O1-NiO2 [P-3m1] was studied in DFT (LDA) (remark: doubtful), where its static dielectric constant κ equals 15.8.
Within PBE+D3(BJ), wurtzite GaAs [P6_3mc] (-1.2% biaxial strain in the (0001) plane) is found to have a lowest ω_opt(Γ) (< 0 if imaginary) of 51.55 cm-1.
Within PBE0@PBE, a sheet of Bi3SbSe2Te4 (+0.75% biaxial strain in its plane) is found to have a calculated band-gap energy of 1.94 eV.
Within PET-OMAD-S (machine-learned potential), hcp Re [P6_3/mmc] is found to have a lowest ω_opt(Γ) (< 0 if imaginary) of 114.5 cm-1.
Within DFT-PBEsol, Cd2 Hg1 Se1 Te2 [I-4m2] is found to have an elastic tensor component C44 of 20.72 GPa, a Voigt-Reuss-Hill Poisson ratio ν_VRH of 0.355, a longitudinal wave velocity of the polycrystalline aggregate of 3.135 km s⁻¹, a polycrystalline shear wave velocity of 1.484 km s⁻¹ and a θD from the mean sound velocity of 156.2 K.
rock-salt PbTe [Fm-3m] (+2.4% biaxial strain in the (111) plane) was studied in GFN1-xTB (tight binding), where its volume per atom equals 30.4 Å³ per atom. In experiments on unstrained PbTe (Fm-3m), the volume is 33.90 Å³/atom (diffraction).
Ge1 O4 Sn1 [P2_1/c] (-0.5% biaxial strain in the (001) plane) was studied in rigid-ion Morse (force field), where its volume per atom equals 10.5 Å³ per atom.
Ga1 Sn3 [Fm-3m] (at 3 GPa) was studied in DFT-PBE, where its a equals 7.339 Å, its mass density equals 7.157 g/cc, its mean NN distance equals 3.178 Å, its distance from tin to the closest atom in its first coordination shell equals 3.178 Å, its maximum first-shell Sn–neighbour separation r_max equals 3.178 Å and its dilatation ΔV/V equals -5.731 %.
Within DFT-PBE, Ca2 O6 Sc1 V1 [I4/m] (-1% biaxial strain in the (001) plane) (remark: doubtful) is found to have an orientationally averaged effective hole mass (harmonic average) of 0.735 m_0.
S2 Se1 Zn3 [P3m1] (-4.5% biaxial strain in the (0001) plane) was studied in PET-MAD-S 1.6 (machine-learned potential), where its strain energy Es equals 40.50 meV atom⁻¹ and its direction-averaged in-plane stress σip (positive for tension) equals -7.401 GPa.
TiCrN [P3m1] was studied in PET-OMat-S (machine-learned potential) (remark: without LO-TO splitting), where its highest phonon wavenumber at q = 0 (without LO–TO splitting) equals 605 cm-1.
TaNb2AsO10 [Pm] was studied in DFT-r2SCAN, where its As-site bond length averaged over the 5 nearest neighbours equals 1.781 Å.